DFT results

Formula	Symmetry	System	experiment	Theory	Remark	Result
Pd2Ge	#194	pressure: 15 GPa	-	SCAN	-	calculated E_gap 0.0 eV
yttrium orthoaluminate (YAlO3)	#12	-	YAlO3 (perovskite, Pnma): formation enthalpy -1813.4 kJ/mol (298 K)	DFT-PBE	-	formation energy -3.1 eV/atom
TaNb2P3	#8	-4.5% strain along [010], no Poisson relaxation	-	DFT-PBEsol	-	E(ε) − E(0) 39.76 meV/atom; stress along the uniaxial loading direction (positive for tension) -18.18 GPa
Mo2S3Se	#156	-	-	DFT (LDA)	-	volume per atom 18 A^3/atom
In4AuAlAs5P	Cm	on the lattice of In4GaAlAs5P	-	DFT-PBE	-	N(E) within ~0.4 eV of E_F 0.300 states/eV per atom
AgGaSTe	#160	-	-	SCAN	-	N(E) within ~0.2 eV of E_F 0.334 states/eV per atom; ⟨v_F⟩ 6.402 10⁵ m/s
Sr2HfSnO6	P4/mmm	-	-	DFT-HSE06	-	calculated lowest direct bandgap 5.130 eV
PtNi3GeSi3	#6	-	-	PET-OMat-S (machine-learned potential)	-	volume per atom 13 A^3/atom
HfGeSi4N8	#82	under biaxial strain of -3% in the (001) plane	-	GFN1-xTB (tight binding)	-	calculated lowest direct bandgap 2.226 eV
molybdenum ditelluride (MoTe2)	-	freestanding sheet, strained +3% along both in-plane axes	-	revPBE	-	vacuum work function 4.6 eV
Ge3Si3N8	C2	-	-	DFT-PBE	doubtful	harmonic mean of the directional hole effective masses 1.424 m₀
GeScInTe4	#67	-	-	PET-MAD-S 1.6 (machine-learned potential)	-	volume per atom 30 A^3/atom
Ti3WSi4	#6	-	-	DFT-PBE	-	volume per atom 15 A^3/atom
Mn2Pd3Ag3	#107	-1.5% [001] uniaxial strain	-	DFT-PBE	-	total magnetic moment per atom 1.1 Bohr magnetons per atom
corundum-type gallium(III) oxide	-	-	band gap 5.1 eV (α, corundum)	HSE06@PBE	-	calculated E_gap 4.4 eV
SrSi2	P4132	-3% biaxial strain in the (111) plane	-	DFT-PBEsol	without LO-TO splitting	highest-frequency Γ mode without LO–TO splitting 458 cm^-1
MgZn4O5	#156	-	Mg0.2Zn0.8O (wurtzite, P63mc): band gap 3.58 eV (film, 300 K, UV-Vis transmittance and reflectance)	HSE06@PBE	-	calculated E_gap 2.8 eV
antiperovskite Fe3NiN	-	fixed Fe3PdN cell	-	MACE-MPA-0 (machine-learned potential)	-	Voigt–Reuss–Hill shear modulus 74.72 GPa; Hill Young's modulus E_H 193.0 GPa; C11 261.7 GPa; C12 100.6 GPa; C44 71.05 GPa; Poisson's ratio (Hill) 0.291
V4In2BO	P-3m1	-	-	DFT-PBEsol	-	volume per atom 14 A^3/atom
AuCuIn	#63	under biaxial strain of -2% in the (001) plane	-	DFT-PBE	-	volume per atom 17 A^3/atom
Sn2GeSiO8	#47	-0.8% [100] uniaxial strain	-	DFT-PBE	-	volume per atom 11 A^3/atom
CdCoO2	#115	-	-	DFT-PBEsol	not the ground state; without LO-TO splitting	highest-frequency Γ mode without LO–TO splitting 451 cm^-1
TaW	#74	-	-	DFT-r2SCAN	-	isotropic aggregate V_S 2.236 km s⁻¹; Debye temperature Θ_D from the average sound velocity 291.2 K
In3PAs2	#156	17% unlike-species pairs, P3m1 ordering	-	DFT-PBEsol	-	ρ_calc 5.337 g/cm3; ⟨d_NN⟩ 2.594 angstrom; a-axis length 4.244 angstrom; c-axis lattice parameter 20.96 angstrom